{"formula": "LuZrN2", "sg": "P4/mmm", "xc": "r2SCAN", "electronic density of states near the Fermi level (within about 0.2 eV) [states/eV per atom]": 0.212, "average Fermi velocity [10⁵ m/s]": 9.353, "Voigt–Reuss–Hill shear modulus [GPa]": 169.7, "Young's modulus (Voigt–Reuss–Hill average) [GPa]": 407.4, "elastic stiffness c11 [GPa]": 444.8, "elastic stiffness c12 [GPa]": 138.6}
{"formula": "Ir7 Zr1", "sg": "Fm-3m", "xc": "PET-OMat-S (machine-learned potential)", "volume per atom [A^3/atom]": 15.1}
{"formula": "Br2 H1 K1", "sg": "I4/mcm", "case": "+1.5% shear strain between [001] and [100]", "xc": "HSE06", "mean nearest-neighbour distance [Å]": 2.139, "distance from potassium to the closest atom in its first coordination shell [Å]": 3.464, "maximum distance from K to its first-shell neighbors [Å]": 3.505}
{"formula": "Co5 Fe1 Li2", "sg": "I4/mmm", "case": "-2.4% uniaxial strain along [100], other dimensions held", "xc": "PBEsol", "remark": "doubtful", "E_strained − E_unstrained [meV per atom]": 5.417}
{"formula": "Cl6 Mg1 Ti1", "sg": "P3", "xc": "PET-OMAD-S (machine-learned potential)", "formation energy from the elements [eV/atom]": -1.63}
{"formula": "TiZr2S5Se", "sg": "Cm", "xc": "HSE06+D3(BJ)", "absorption edge at α = 10 μm⁻¹ [eV]": 1.897, "spectral reflectance at 589 nm [%]": 37.02, "optical constant n at 589 nm": 3.906, "extinction coefficient κ (λ = 589 nm)": 0.862, "optical constant n at 193 nm": 2.242, "extinction coefficient κ (λ = 193 nm)": 1.790}
{"formula": "Fe7 Mn1", "sg": "Im-3m", "xc": "PET-OMat-S (machine-learned potential)", "lowest ω_opt(Γ) (< 0 if imaginary) [1/cm]": 163.3}
{"formula": "Ti5Rh", "sg": "C2/m", "xc": "PBEsol", "volume per atom [A^3/atom]": 15.6}
{"formula": "Au1 Ni9 Sn2", "sg": "P4/mmm", "xc": "BLYP", "remark": "doubtful: it includes the strain energy of another functional's geometry", "formation energy from the elements [eV/atom]": 0.09}
{"formula": "Ag1 Ca1 N1 Sr1", "sg": "Cmcm", "xc": "SevenNet-l3i5 (machine-learned potential)", "volume per atom [A^3/atom]": 23.2}
{"formula": "CuFeBi", "sg": "P4/nmm", "xc": "PBEsol", "remark": "doubtful", "magneto-crystalline anisotropy energy per atom (positive values indicate an easy axis) [meV per atom]": -0.226, "MAE density (easy axis if positive) [MJ/m³]": -2.161}
{"formula": "Ag2 Co1 S4 Sn1", "sg": "I-4", "xc": "AK13", "calculated band-gap energy [eV]": 1.37}
{"formula": "cubic antiperovskite Ba3SnO", "case": "+1.5% uniaxial strain along [001]", "xc": "PBEsol", "E_strained − E_unstrained [meV per atom]": 1.292, "σ (uniaxial, tension positive) [GPa]": 0.951}
{"formula": "Pd2 Ru1 Si4 W2", "sg": "P3m1", "xc": "r2SCAN", "density [g/cm³]": 8.928, "mean nearest-neighbour distance [Å]": 2.479, "unit cell dimension a [Å]": 3.982, "c-axis lattice parameter [Å]": 10.75, "average distance from the Pd site to its 8 nearest neighbors [Å]": 2.572}
{"formula": "MgSn2Cl6", "sg": "C2/m", "xc": "rev-vdW-DF2", "conduction-band effective mass [m0]": 0.62}
{"formula": "Al3 Fe4 Ga1 Nb4 Ru4", "sg": "P-43m", "xc": "PET-OMat-S (machine-learned potential)", "polycrystalline longitudinal sound velocity [km/s]": 6.521, "shear sound speed (polycrystalline) [km/s]": 3.566, "Debye temperature from elastic wave velocities [K]": 491.0}
{"formula": "Al1 Ni2 Pd1", "sg": "P4/mmm", "xc": "WC", "electronic density of states near the Fermi level (within about 0.2 eV) [states/eV per atom]": 0.933, "average Fermi velocity [10⁵ m/s]": 2.566, "spin polarization near E_F [%]": -35.08, "largest local spin magnetic moment μ_spin [μB]": 0.263}
{"formula": "Al2 As5 In2 Sc1", "sg": "R3m", "xc": "PET-OMAD-S (machine-learned potential)", "elastic stiffness c44 [GPa]": 2.58, "polycrystalline Poisson's ratio ν (Hill average)": 0.411}
{"formula": "Al4 In2 P1 Sb5", "sg": "Cm", "case": "-3.6% biaxial strain in the (001) plane", "xc": "PBEsol", "calculated E_g (direct) [eV]": 0.300}
{"formula": "C5N4", "sg": "R3c", "case": "+1% biaxial strain in the (11-20) plane", "xc": "rev-vdW-DF2", "50th-percentile optical transition energy [eV]": 7.929, "E_strained − E_unstrained [meV per atom]": 0.004, "average of the two in-plane principal stresses (tension taken as positive) [GPa]": 0.258}
{"formula": "Fe5 Mn2 Pt3", "sg": "P2/m", "xc": "MACE-MPA-0 (machine-learned potential)", "volume per atom [A^3/atom]": 13.2}
{"formula": "Zr3VS2Se6", "sg": "P3m1", "xc": "rev-vdW-DF2", "electronic density of states near the Fermi level (within about 0.4 eV) [states/eV per atom]": 0.360, "spin polarization near E_F [%]": 55.26, "largest local spin magnetic moment μ_spin [μB]": 1.290}
{"formula": "C1 Ge5 Pb1 Si4 Sn1", "sg": "R3", "xc": "r2SCAN", "volume per atom [A^3/atom]": 21.4}
{"formula": "Ca2 Mn1 O6 Sb1", "sg": "C2/m", "case": "+1.2% shear strain between [001] and [010]", "xc": "PBEsol", "remark": "not the ground state; doubtful: the gap is so narrow that the bands may be inverted", "conduction-band effective mass [m0]": 0.79}
{"formula": "Cu2 Ge1 Mg1 Te4", "sg": "Pmm2", "xc": "PET-OMat-S (machine-learned potential)", "ΔE vs. I-42m order [meV per atom]": 17.80}
{"formula": "Al4 Fe7 Ga1", "sg": "P-3m1", "xc": "PBEsol", "volume per atom [A^3/atom]": 11.9}
{"formula": "AsSe", "sg": "P21/c", "case": "at 4 GPa", "xc": "r²SCAN+D3(BJ)", "unit cell dimension a [Å]": 6.411, "b-axis length [Å]": 13.14, "c-axis lattice parameter [Å]": 9.452, "density [g/cm³]": 5.596, "mean nearest-neighbour distance [Å]": 2.383, "distance from selenium to the closest atom in its first coordination shell [Å]": 2.376, "measured": "AsSe (monoclinic, P21/c) at ambient pressure: density 4.811 g/cm³; AsSe (P21/c): a = 6.73 Å (single crystal, single-crystal X-ray diffraction, on the paper's own axes)"}
{"formula": "Hf1 Si1", "sg": "F-43m", "xc": "PBEsol", "formation energy from the elements [eV/atom]": 0.60, "measured": "Hf1 Si1 (Pnma): formation enthalpy -142 kJ/mol (298 K)"}
{"formula": "Cu3 O1 P1 Se3", "sg": "Cm", "xc": "r2SCAN", "direction-averaged hole mass m_h (harmonic mean) [m0]": 0.588}
{"formula": "Fe2 Mn1", "sg": "Fmmm", "case": "+1.6% biaxial strain in the (001) plane", "xc": "LDA (VWN)", "magnetic moment [μB per atom]": 1.62}
{"formula": "Eu1 Hg4 Sn4 Sr1", "sg": "P4mm", "xc": "r2SCAN", "volume per atom [A^3/atom]": 28.4}
{"formula": "gray As", "case": "-2.4% biaxial strain in the (0001) plane", "xc": "rev-vdW-DF2", "remark": "without LO-TO splitting", "highest phonon wavenumber at q = 0 (without LO–TO splitting) [1/cm]": 244, "measured": "unstrained As (R-3m): highest zone-centre phonon 257 cm⁻¹ (A1g mode, crystalline As, Raman spectroscopy)"}